We ran PBEsol on Gd₉ZnGa₂ in Cmmm (remark: without LO-TO splitting) and found that its highest phonon wavenumber at q = 0 (without LO–TO splitting) is 150 cm^-1.

When Cu₅Pb in C2/m is calculated with PET-MAD-S 1.6 (machine-learned potential), the formation energy per atom is 0.17 eV/atom.

We ran PBEsol on V₃Ge in Pm-3n (cell parameters taken from V₃Sn) and found that its electronic density of states near the Fermi level (within about 0.2 eV) is 1.635 states/eV per atom.

When InGa₂Se₃ in C2/m is calculated with PET-OMAD-S+D3(BJ) (machine-learned potential), the K0 is 34 GPa.

We ran LDA on a nanosheet of TaS₂ and found that its WF is 5.35 eV.

When BaScRhO₆ in P-31c (-3% (0001) biaxial strain) is calculated with PBEsol, the net magnetic moment μ is 0.11 Bohr magnetons per atom.

When Ag2GeSTe2 in Cmc21 (-0.8% uniaxial strain along [100]) is calculated with r2SCAN, the energy at which optical absorption first reaches 10 per micrometre is 0.964 eV, the reflectivity at 589 nm is 30.25 %, the refractive index at a wavelength of 589 nm is 2.924, the absorption index k at 589 nm is 1.171, the refractive index at a wavelength of 193 nm is 1.795 and the absorption index k at 193 nm is 1.998.

We ran PBEsol on PtCdIn in P4/nmm and found that its electronic density of states near the Fermi level (within about 0.2 eV) is 0.433 states/eV per atom.

When WRu₂Ni in P4/mmm is calculated with PBEsol, the lowest zone-centre optic mode frequency (negative when imaginary) is 122.1 cm^-1.

We ran LDA on CO₂ in Pa-3 (pressurized to 1.5 GPa) and found that its electron effective mass is 1.77 m0.

When ordered Ti₀.₅Zr₀.₅N in C2/m is calculated with r2SCAN, the formation energy per atom is -1.93 eV/atom.

We ran MS-PBEl on Lu2BiO2 in I4/mmm (at 16 GPa) and found that its electronic density of states near the Fermi level (within about 0.2 eV) is 0.103 states/eV per atom.

When C₄Se₆ in P2₁/c is calculated with SevenNet-0+D3(BJ) (machine-learned potential) (remark: doubtful: it relaxed to a cell whose proportions differ from the given one's by over 8%), the V/N is 20.3 Å^3/atom.

We ran LDA on MgAu₂Ga in Fm-3m (+2.4% (001) biaxial strain) and found that its computed band-gap energy is 0.00 eV.

We ran PET-OMat-S (machine-learned potential) on Zr2IrAu in Pmc21 and found that its G_VRH is 51.03 GPa, its Hill-averaged Young's modulus is 136.9 GPa, its ν_VRH is 0.342, its polycrystalline longitudinal sound velocity is 4.186 km/s, its shear sound speed (polycrystalline) is 2.053 km/s and its ΘD (elastic) is 254.6 K.

We ran PBEsol+DMFT on CoPt6Al in P4/mmm and found that its maximum PM-phase persistent d-shell moment is 1.697 Bohr magnetons and its maximum instantaneous local moment of a d shell is 1.932 Bohr magnetons.

When Na₂LiWO₃H₃ in R3 is calculated with revTPSS, the computed band-gap energy is 3.64 eV.

We ran PET-OMat-S (machine-learned potential) on MgCd2Hg2S5 in R3m and found that its V/N is 25.8 Å^3/atom.

When Ba₂Pd₆GaAs in R-3m (ε_[0001] = -0.5%, uniaxial) is calculated with r2SCAN, the energy difference ΔE with respect to the unstrained lattice is 0.125 meV/atom and the axial stress under uniaxial loading (tensile positive) is -0.316 GPa.

When MgCdZn4Te6 in P3m1 is calculated with r2SCAN, the G_VRH is 19.87 GPa, the Hill-averaged Young's modulus is 51.95 GPa, the elastic stiffness c11 is 72.41 GPa, the elastic stiffness c12 is 32.87 GPa and the elastic stiffness c13 is 25.91 GPa.

When greenockite (CdS) (ε_[1-100] = +0.5%, uniaxial) is calculated with PET-OMAD-S (machine-learned potential), the V/N is 24.8 Å^3/atom. Experimentally, unstrained CdS (P63mc) has a volume of 25.12 Å³/atom (diffraction).

We ran PBEsol on CrRePt₆ in P4/mmm and found that its electronic density of states near the Fermi level (within about 0.2 eV) is 0.953 states/eV per atom, its spin polarization near the Fermi level is 28.69 % and its maximum site-projected spin moment is 2.942 Bohr magnetons.

We ran r2SCAN+rVV10 on ZrNbCAs in P-3m1 (ordered P-3m1 structure with 10% unlike-atom pairs) and found that its electronic density of states near the Fermi level (within about 0.4 eV) is 0.208 states/eV per atom.

We ran r2SCAN+D3(BJ) on Pd₅SnTe₂ in I4/mmm (-2% (001) biaxial strain) and found that its lattice strain Δd/d0 of the (001) planes is 1.876 %.